Calculations on BaScPt (P4/nmm) with r2SCAN+rVV10 yield a ħω_p of 1.64 eV, a vF,rms of 2.26 ×10⁵ m/s, a ρ0λ product of 47.7 ×10⁻¹⁶ Ω m², a ħω_p,min of 0.95 eV, a maximum plasma frequency of 1.90 eV and a ρλ product along the best axis of 37.5 ×10⁻¹⁶ Ω m².

With r2SCAN and r2SCAN+rVV10, we obtain for Cu2Al2Te3S (C2) (remark: signs depend on the cell's orientation) an EO coefficient r61 of 0.36 pm/V.

With DFT-HSE06, we obtain for SrCuOsO5 (C2/c) a magnitude of the largest Os magnetic moment within atomic spheres of 0.84 μB, a magnitude of the largest Cu magnetic moment within atomic spheres of 0.67 μB and a magnitude of the largest O magnetic moment within atomic spheres of 0.11 μB.

Calculations on the 193Ir Mössbauer spectrum of La2IrPdAu (P4/nmm) with DFT-r2SCAN yield an electric quadrupole splitting at the iridium nucleus of 1.70 mm/s, an electric field gradient (EFG) Vzz at iridium nuclei of 11.0 ×10²¹ V/m² and an asymmetry parameter η of the Ir EFG tensor of 0.00.

Calculations on Cu3Ta7O19 (P63/m) with r2SCAN + spin-orbit coupling (remark: The undoped crystal's own electrons and holes change the coefficient by 10 μV/K or more up to 10¹⁸ per cm³ at 900 K, and the second set's often at heavier doping and lower temperature too. Those values hang on the gap, and on giving electrons and holes the same relaxation time. r2SCAN usually makes a gap too narrow. In the DFT code and without spin-orbit coupling, HSE06 gives these bands a gap of 2.45 eV) yield an undoped thermopower at 600 K with ∇T along a of -603 μV/K, a Seebeck tensor component Scc at 600 K without doping of -1221 μV/K and a Seebeck tensor component Scc at 900 K without doping of -850 μV/K.

Calculations on C5H4O4 (Cmcm) with r2SCAN+rVV10 and r2SCAN yield an electron polaron effective mass of 12 mₑ and a hole effective mass including the polaron correction of 9.9 mₑ.

Calculations on MnTiTe3 (R-3) with r2SCAN + spin-orbit coupling yield a MAE/V of 0.082 MJ/m³ and a magnetic anisotropy ΔE of 0.067 meV per magnetic atom.

With r2SCAN+rVV10 and r2SCAN, we obtain for BiOS (I4/mmm) an electron polaron effective mass of 0.44 mₑ.

As measured, Ag2MoO4 (Fd-3m) has an optical gap of 3.38 eV (the highest of five samples, the lowest being 3.30 eV, at an unstated temperature, by diffuse reflectance, on a powder). Calculations on β-Ag2MoO4 (r2SCAN-optimized structure) with G0W0@HSE06 yield a theoretical direct band gap of 4.46 eV.

With DFT-r2SCAN, we obtain for Fe2RhPt8 (C2/m) an asymmetry parameter η of the Rh EFG tensor of 0.45.

With DFT-r2SCAN, we obtain for BaPdAgAu (R3m) an absolute value of the nuclear quadrupole coupling constant of gold of 454 MHz and a highest Au NQR frequency of 227 MHz.

With r2SCAN+U, we obtain for PbCo(PO4)2 (C2/m) a me* along b of 0.56 mₑ, an electron effective mass along an axis tilted 17 degrees from [101] of 0.78 mₑ and an electron effective mass along an axis tilted 7 degrees from [10−1] of 0.91 mₑ.

With DFT-r2SCAN, we obtain for V2MoPt8 (C2/m) an asymmetry parameter η of the Mo EFG tensor of 0.08.

With DFT-r2SCAN, we obtain for Eu2Ni2Br (P-6m2) a ħω_p of 2.50 eV, a vF,rms of 3.61 ×10⁵ m/s, a ρ0λ product of 34.8 ×10⁻¹⁶ Ω m², a ħω_p,min of 0.78 eV, a maximum plasma frequency of 3.02 eV and a ρλ product along the best axis of 24.2 ×10⁻¹⁶ Ω m².

Calculations on holes in Ca3Sn2O7 (Cmcm) with HSE06 + spin-orbit coupling yield a maximum PF/τ at 300 K of 7.0 ×10¹⁰ W/(m K² s), a maximum PF/τ at 600 K of 15 ×10¹⁰ W/(m K² s) and a maximum PF/τ at 900 K of 21 ×10¹⁰ W/(m K² s).

Calculations on Pb on Bi's site in BiB2O4F (P32) (in the growth that favours it most) with r2SCAN with HSE06 band edges yield a formation energy at the VBM for charge state +1 of 0.20 eV.